First-principles data

Q: What does GGA-PBE give for ScIn2GaO6 in R3?
A: The conduction-band effective mass is 0.27 m_e.

Q: What does GGA-PBE give for the (10-10) surface of w-InN (9.3 Å film)?
A: The E_surf is 1.2 J/m2.

Q: What does MACE-MPA-0 (machine-learned potential) give for ordered Hf0.2Zr0.8N in R-3m?
A: The shear modulus (VRH average) is 128.2 GPa, the Young's modulus (Voigt–Reuss–Hill average) is 329.4 GPa, the C11 is 417.5 GPa, the C12 is 161.4 GPa, the C13 is 185.7 GPa and the C33 is 392.9 GPa.

Q: What does MACE-MPA-0 (machine-learned potential) give for cubic BaSnO3?
A: The average volume per atom is 15 Å^3/atom.
Experimentally, BaSnO3 (Pm-3m) has a volume of 13.87 Å³/atom (diffraction).

Q: What does GGA-PBE give for Al4AsP3 in P-43m?
A: The bulk modulus B is 79 GPa.

Task: estimate the LDA result for the (11-20) surface of ordered Ga0.8Al0.2P in R3m (7.7 Å film).
Answer: EA 4.3 eV

Q: What does GGA-PBE give for the (110) surface of Cs2SnBr2I4 in Imm2 (13.7 Å film)?
A: The mean nearest-neighbour (NN) spacing is 3.053 Å, the extent of the slab's atomic coordinates along the surface normal is 10.29 Å and the minimum distance between any two atoms is 2.659 Å.

Q: What does r²SCAN give for C on the N site (C_N) (site 1 of 6) in Ga3AlN3As in P3m1 (16.7% C)?
A: The mean density of states in a window of roughly ±0.4 eV centred on EF is 0.103 states/eV per atom.